Computed values

Calculations on Mn₃SiO₈ [Immm] with r²SCAN+U yield a largest site-resolved magnetic moment of 2.52 μ_B, a magnetisation μ_0M of 0.00 T and a ferromagnetic stabilization energy relative to the lowest competing magnetic order of -29 meV per magnetic atom.
Calculations on TiGeMoO6 [Pmn21] with r²SCAN+U yield a largest site-resolved magnetic moment of 1.02 μ_B, a magnetisation μ_0M of 0.00 T and a ferromagnetic stabilization energy relative to the lowest competing magnetic order of -73 meV per magnetic atom.
In experiments on VMnFeGa (alloy, disordered L2_1-type Heusler, Fe/Mn mixed 50:50, Fm-3m), the saturation moment per atom is 0.23 μB (5 K, isothermal magnetization). With r²SCAN, we obtain for VMnFeGa [F-43m] a largest site-resolved magnetic moment of 3.43 μ_B, a magnetisation μ_0M of 0.96 T and an abs((N_↑ − N_↓)/(N_↑ + N_↓)) at E_F of 26 %.
With r²SCAN, we obtain for VO2 [P21/c] a largest site-resolved magnetic moment of 0.80 μ_B, a magnetisation μ_0M of 0.35 T and a ferromagnetic stabilization energy relative to the lowest competing magnetic order of 16 meV per magnetic atom.
Calculations on BaNi2Cl6 [Pbcn] with r²SCAN+U yield a largest site-resolved magnetic moment of 1.69 μ_B, a magnetisation μ_0M of 0.00 T and a ferromagnetic stabilization energy relative to the lowest competing magnetic order of -14 meV per magnetic atom.
With r²SCAN+U, we obtain for SrTi₃O₄ [Cmcm] a largest site-resolved magnetic moment of 0.63 μ_B, a magnetisation μ_0M of 0.00 T and an abs((N_↑ − N_↓)/(N_↑ + N_↓)) at E_F of 8 %.
With r²SCAN, we obtain for Mn₄NiIr [P4/mmm] a largest site-resolved magnetic moment of 3.73 μ_B, a magnetisation μ_0M of 0.00 T, an abs((N_↑ − N_↓)/(N_↑ + N_↓)) at E_F of 31 % and a ferromagnetic stabilization energy relative to the lowest competing magnetic order of -229 meV per magnetic atom.
Calculations on Mn₂Nb₉S₆ [P-62m] with r²SCAN+rVV10 yield a largest site-resolved magnetic moment of 1.28 μ_B, a magnetisation μ_0M of 0.00 T, an abs((N_↑ − N_↓)/(N_↑ + N_↓)) at E_F of 0.00 % and a ferromagnetic stabilization energy relative to the lowest competing magnetic order of -18 meV per magnetic atom.
Calculations on CuMgV2O6 [Pca21] with r²SCAN+U (remark: the magnetic order is undecided) yield a largest site-resolved magnetic moment of 0.80 μ_B, a magnetisation μ_0M of 0.10 T and a ferromagnetic stabilization energy relative to the lowest competing magnetic order of 1 meV per magnetic atom.
With r²SCAN, we obtain for FePd₂ [Pnma] a largest site-resolved magnetic moment of 3.49 μ_B, a magnetisation μ_0M of 1.11 T, an abs((N_↑ − N_↓)/(N_↑ + N_↓)) at E_F of 70 % and a ferromagnetic stabilization energy relative to the lowest competing magnetic order of 67 meV per magnetic atom.
Calculations on K₃CoFe₃O₈ [P1] with HSE06 yield a largest site-resolved magnetic moment of 3.69 μ_B, a magnetisation μ_0M of 0.00 T and a ferromagnetic stabilization energy relative to the lowest competing magnetic order of -423 meV per magnetic atom.
Calculations on Cu₃AgPO₂ [P1] with r²SCAN+rVV10 yield a largest site-resolved magnetic moment of 0.72 μ_B, a magnetisation μ_0M of 0.00 T, an abs((N_↑ − N_↓)/(N_↑ + N_↓)) at E_F of 0.00 % and a ferromagnetic stabilization energy relative to the lowest competing magnetic order of -6 meV per magnetic atom.
Calculations on V₅CrGa₃N₃ [P31m] with r²SCAN (remark: the magnetic order is undecided) yield a largest site-resolved magnetic moment of 2.28 μ_B, a magnetisation μ_0M of 0.03 T, an abs((N_↑ − N_↓)/(N_↑ + N_↓)) at E_F of 12 % and a ferromagnetic stabilization energy relative to the lowest competing magnetic order of -62 meV per magnetic atom.
Calculations on ThFe2Ge2 [I4/mmm] with r²SCAN yield a largest site-resolved magnetic moment of 2.61 μ_B, a magnetisation μ_0M of 0.00 T, an abs((N_↑ − N_↓)/(N_↑ + N_↓)) at E_F of 0.00 % and a ferromagnetic stabilization energy relative to the lowest competing magnetic order of -11 meV per magnetic atom.
With r²SCAN, we obtain for Ca₃RuO₅ [Pmma] a largest site-resolved magnetic moment of 1.14 μ_B, a magnetisation μ_0M of 0.00 T and a ferromagnetic stabilization energy relative to the lowest competing magnetic order of -24 meV per magnetic atom.
With r²SCAN+rVV10, we obtain for MnCoAsF [P4mm] a largest site-resolved magnetic moment of 4.37 μ_B, a magnetisation μ_0M of 0.02 T, an abs((N_↑ − N_↓)/(N_↑ + N_↓)) at E_F of 5 % and a ferromagnetic stabilization energy relative to the lowest competing magnetic order of -39 meV per magnetic atom.
Calculations on TiW₂O₆ [Fdd2] with r²SCAN+U yield a largest site-resolved magnetic moment of 0.93 μ_B, a magnetisation μ_0M of 0.41 T and a ferromagnetic stabilization energy relative to the lowest competing magnetic order of 3 meV per magnetic atom.
With r²SCAN, we obtain for TiGaSn [P2] a largest site-resolved magnetic moment of 0.55 μ_B, a magnetisation μ_0M of 0.02 T and an abs((N_↑ − N_↓)/(N_↑ + N_↓)) at E_F of 5 %.
Calculations on Co4Rh5Pt [P-3m1] with r²SCAN (remark: the magnetic order is undecided) yield a largest site-resolved magnetic moment of 2.09 μ_B, a magnetisation μ_0M of 0.76 T, an abs((N_↑ − N_↓)/(N_↑ + N_↓)) at E_F of 22 % and a ferromagnetic stabilization energy relative to the lowest competing magnetic order of 3 meV per magnetic atom.
With r²SCAN+U, we obtain for NiGeO3 [R-3] a largest site-resolved magnetic moment of 1.70 μ_B, a magnetisation μ_0M of 0.00 T and a ferromagnetic stabilization energy relative to the lowest competing magnetic order of -3 meV per magnetic atom.
With r²SCAN, we obtain for ReFeSi [Ama2] (remark: the magnetic order is undecided) a largest site-resolved magnetic moment of 1.58 μ_B, a magnetisation μ_0M of 0.42 T, an abs((N_↑ − N_↓)/(N_↑ + N_↓)) at E_F of 3 % and a ferromagnetic stabilization energy relative to the lowest competing magnetic order of 2 meV per magnetic atom.
Calculations on Sr2Co2ScN3 [Cmcm] with r²SCAN (remark: the magnetic order is undecided) yield a largest site-resolved magnetic moment of 1.70 μ_B, a magnetisation μ_0M of 0.00 T, an abs((N_↑ − N_↓)/(N_↑ + N_↓)) at E_F of 0.00 % and a ferromagnetic stabilization energy relative to the lowest competing magnetic order of -215 meV per magnetic atom.
With r²SCAN+U, we obtain for SrLa₂MnO₆ [Cmcm] a largest site-resolved magnetic moment of 2.57 μ_B, a magnetisation μ_0M of 0.00 T and a ferromagnetic stabilization energy relative to the lowest competing magnetic order of -44.1 meV per magnetic atom.
With r²SCAN+U, we obtain for Ni₃ZrO₅ [Pmma] a largest site-resolved magnetic moment of 1.66 μ_B, a magnetisation μ_0M of 0.00 T and a ferromagnetic stabilization energy relative to the lowest competing magnetic order of -108 meV per magnetic atom.